Computed values

[PBEsol] N4TaTi7 [No. 71], short dopant–dopant distance (remark: doubtful): interaction energy of the pair (negative for attraction) = 0.114 eV
[r2SCAN] CaSb2Zn2 (10-11) surface [No. 164], film thickness 10.2 Å: calculated band gap = 0.69 eV; vs measured: bulk CaSb2Zn2 (P-3m1): band gap 0.26 eV (polycrystal, thermal gap from the Seebeck maximum)
[rVV10] Sn2SSe3 [Cm], sheet, 1 layer (remark: doubtful): ionization energy = 6.14 eV
[PBEsol] BSi2P [I-42d], Zn substituting for B, 1 in 10: calculated gap between filled and empty levels = 0.000 eV
[r2SCAN] CuHfInSe4 [No. 74]: calculated widest gap near the Fermi level = 0.340 eV, calculated gap between filled and empty levels = 0.340 eV
[PBEsol] Cd3Te4Zn [No. 26]: transverse speed of sound in a polycrystal = 1.632 km/s, elastic Debye temperature = 170.9 K
[MS0] MoPtTiV (110) surface [No. 216], film thickness 4.3 Å: work function = 4.45 eV
[PBEsol] Co2PdPt (100) surface [No. 129], film thickness 4.0 Å: density of states within about 0.2 eV of the Fermi level = 1.259 states/eV per atom, spin polarisation near the Fermi level = -67.39 %, largest spin moment on one atom = 2.124 μB